Calculated properties

Task: estimate the rVV10 result for rhombohedral Sb2Se2Te in R-3m, #166 (-2% [11-20] uniaxial strain).
Answer: volume 29.8 Å³/atom
Measurements on unstrained Sb2Se2Te (R3m) find a volume of 28.79 Å³/atom (diffraction).

Q: What does r²SCAN give for orthorhombic RbNa2AgO2 in Pnnm, #58?
A: The volume is 18.9 Å³/atom.

Task: estimate the PET-OMat-S (machine-learned potential) result for cubic ScAgCuIn in F-43m, #216 ((001) plane strained biaxially by -1%).
Answer: volume 18.0 Å³/atom

Task: estimate the DFT-LDA result for triclinic ordered In0.5Al0.25Ga0.25Te in P1, #1.
Answer: volume 29.3 Å³/atom

Q: What does r²SCAN give for Ta2Au3 in P4/nmm?
A: The volume is 17.4 Å³/atom.

Q: What does SG4 give for tetragonal In2GeTe in I-42d, #122 ((001) plane strained biaxially by -1.6%)?
A: The volume is 31.7 Å³/atom.

Task: estimate the SCAN+rVV10 result for Ca2MgNAs in P4/mmm.
Answer: volume 19.0 Å³/atom

Task: estimate the GGA-PBEsol result for wurtzite zinc(II) selenide in P63mc, #186 (at p = 2 GPa).
Answer: volume 21.8 Å³/atom
Experimentally, ZnSe (P63mc) at ambient pressure has a volume of 22.39 Å³/atom (diffraction).

Q: What does r2SCAN+D3(BJ) give for BeCd3Se2Te2 in Pmm2?
A: The volume is 28.1 Å³/atom.

Task: estimate the MACE-MPA-0 (machine-learned potential) result for rhombohedral Ga2B2P3Sb in R3m, #160.
Answer: volume 17.9 Å³/atom

Q: What does GGA-PBEsol give for orthorhombic Cs2H2FCl3 in Fmm2, #42 (-1.2% [100] uniaxial strain)?
A: The volume is 27.1 Å³/atom.

Q: What does GGA-PBEsol give for chalcopyrite copper aluminum sulfide?
A: The volume is 18.0 Å³/atom.
In experiments on CuAlS2 (I-42d), the volume is 18.57 Å³/atom (diffraction).